{"compound": "Y₈As₄P₃S", "space_group": "R-3m, #166", "system": "antimony on the phosphorus site, 1 out of 6", "method": "HSE06", "DOS near EF (about ±0.4 eV) [states/eV per atom]": 0.146}
{"compound": "Sn7C", "space_group": "P-43m", "method": "LDA", "DOS near EF (about ±0.4 eV) [states/eV per atom]": 0.369}
{"compound": "Cu₂GeTe₃", "space_group": "Cc, #9", "system": "neutral interstitial hydrogen atom, 36-atom host supercell", "method": "HISS", "DOS near EF (about ±0.4 eV) [states/eV per atom]": 0.185}
{"compound": "PdAsS", "space_group": "P2₁3, #198", "system": "phosphorus on the sulfur site, 1 out of 8", "method": "HSE03", "DOS near EF (about ±0.4 eV) [states/eV per atom]": 0.362}
{"compound": "InSr₅Ge₂", "space_group": "Fmmm, #69", "system": "aluminum on the indium site, 1 out of 4", "method": "PBEsol", "DOS near EF (about ±0.4 eV) [states/eV per atom]": 0.765}
{"compound": "WMo₂V₈Hf", "space_group": "P3m1, #156", "method": "r2SCAN", "DOS near EF (about ±0.4 eV) [states/eV per atom]": 0.706, "mixing enthalpy with respect to P3m1 HfV₈W₃ and P3m1 HfV₈Mo₃ [meV/atom]": -0.569}
{"compound": "Ag4Al3", "space_group": "Immm", "system": "neutral N interstitial, 35-atom cell", "method": "HISS", "DOS near EF (about ±0.4 eV) [states/eV per atom]": 0.221}
{"compound": "V₂Zr₄C₃N₃", "space_group": "P3m1, #156", "system": "neutral vacancy on the nitrogen sublattice (next to 6 V), 36-atom host supercell", "method": "HSE06", "DOS near EF (about ±0.4 eV) [states/eV per atom]": 0.217, "spin polarisation in the vicinity of the Fermi level [%]": 13.12, "net spin magnetization integrated over the cell [Bohr magnetons]": 4.673, "maximum site-projected spin moment [Bohr magnetons]": 1.735}
{"compound": "Pd2Se3", "space_group": "R-3c", "method": "HSE06", "DOS near EF (about ±0.4 eV) [states/eV per atom]": 0.408}
{"compound": "Ag₂GeTe₃", "space_group": "Cm, #8", "method": "LDA", "DOS near EF (about ±0.4 eV) [states/eV per atom]": 0.289}
{"compound": "Cu₄CaSi₃", "space_group": "P4/mmm, #123", "system": "antimony on the silicon site (5-fold site), 1 out of 12", "method": "vdW-DF2", "DOS near EF (about ±0.4 eV) [states/eV per atom]": 0.341}
{"compound": "AlFeCo₂", "space_group": "Fm-3m, #225", "method": "TM", "DOS near EF (about ±0.4 eV) [states/eV per atom]": 0.296, "spin polarisation in the vicinity of the Fermi level [%]": 43.89, "maximum site-projected spin moment [Bohr magnetons]": 2.747, "expt.": "CoFe0.5Al0.5 (Pm-3m): ordered moment 2.68 μB (film, 10 nm, for Fe, 300 K, XMCD sum rules)"}